DFT results

Al3B8Ga3O24Y2 (space group P1) by HSE06 hybrid DFT -> net magnetic moment μ 0.00 μ_B/atom
L12 TaIr3 (space group Pm-3m), (221) surface by r2SCAN meta-GGA -> vacuum work function 4.76 eV
Al3Os2 (space group I4/mmm), compare: mixture by BEEF-vdW against the same mixture relaxed again -> reaction energy for formation from competing phases with the BEEF-vdW functional 14 meV/atom
Al7Cu2Y3(10-14) (space group R-3m) by r2SCAN meta-GGA -> E_surf 1.49 J/m²
MgO2Zn (space group I41/amd) by r2SCAN meta-GGA -> computed energy gap 2.63 eV [observed: MgO2Zn (alloy, P63mc): band gap 4.5 eV (film)]
Al9HfTb2 (space group P4/mmm) by r2SCAN meta-GGA -> enthalpy of formation -0.44 eV atom⁻¹
La4Te3Zn(1 0 0) (space group Pm-3m) by r2SCAN+rVV10 -> E_surf 0.63 J/m²
Pt6TaZn (space group P4/mmm) by r2SCAN meta-GGA -> bulk modulus B 259 GPa
AgScSe2 (space group P212121) by r2SCAN+rVV10 -> D_calc 5.88 g/cm³, formation energy with respect to competing phases 22 meV/atom, cohesive energy (E_coh) 4.46 eV atom⁻¹ [observed: density 5.33 g/cm³ (orthorhombic, AgErSe2 type, X-ray density)]
GdHgNi2 (space group Pmma) by r2SCAN meta-GGA (remark: the magnetic order is undecided) -> net magnetic moment μ 0.00 μ_B/atom
Bi4Cs5 (space group C2/m) by r2SCAN+rVV10 -> D_calc 5.84 g/cm³, formation energy with respect to competing phases 1 meV/atom, cohesive energy (E_coh) 2.11 eV atom⁻¹, DOS at the Fermi level 0.50 per eV per atom
spinel Sn3N4 (space group Fd-3m) by HSE06 with spin-orbit coupling where it matters, at 300 K -> valence-band DOS effective mass md* from HSE06 17.28 m_0